DFT results

We ran DFT-HSE06 on 7M weberite calcium pyrotantalate and found that its theoretical bandgap is 4.9 eV.
We ran r2SCAN+rVV10 on rhombohedral K2CaC2O6 [R-3m, no. 166] and found that its volume per atom is 13 Å³/atom. Experiment gives it a volume of 13.76 Å³/atom (diffraction).